Computed values

compound  symmetry  system  theory  remark  result  expt.
rutile MoO2  P42/mnm  -2% uniaxial strain along [110]  MACE-MPA-0 (machine-learned potential)  -  cell volume per atom 12.1 Å³ per atom  unstrained MoO2 (P42/mnm): volume = 11.02 Å³/atom (diffraction)
Pd2SeTe  -  two-dimensional crystal, fixed Ni2SeTe cell  DFT (r2SCAN)  doubtful  work function 5.33 eV  -
GaCuPt  F-43m  fixed PtCuNi cell  DFT (PBEsol)  -  ⟨dNN⟩ 2.402 angstrom; average nearest-neighbor distance at the 4-coordinate Ga site 2.402 angstrom  -
In2ZnNi  P-3m1  -  DFT (PBEsol)  -  cell volume per atom 18.8 Å³ per atom  -
InB5N3Sb3  C2  -  DFT (PBEsol)  doubtful: it includes the strain energy of another functional's geometry  formation energy per atom 0.19 eV atom⁻¹  -
ScNaF4  R-3m  +1.6% uniaxial strain along [0001]  DFT (PBEsol)  doubtful  reciprocal of the direction-averaged inverse hole effective mass 2.658 mₑ  -
Pb2SiGe3  P3m1  ε_biax = +2% in the (0001) plane  PET-OMat-S (machine-learned potential)  -  cell volume per atom 30.2 Å³ per atom  -
α-Li3N  -  under uniaxial strain of +1% in the [0001] direction, other dimensions fixed  DFT (PBEsol)  without LO-TO splitting  highest-frequency Γ mode without LO–TO splitting 654 cm-1  -
NbBi2NaO6  P4mm  -  DFT (LDA)  -  conduction-band effective mass 0.39 mₑ  -
Ni2CoSi6  Immm  -  DFT (PBEsol)  -  cell volume per atom 12.8 Å³ per atom  -
AlMn3Ni4  Im-3m  -  optB88-vdW  -  total magnetic moment per atom 1.61 μ_B/atom  -
BAs  -  sheet  revPBE+D3(BJ)  -  valence band maximum below the vacuum level 4.88 eV  -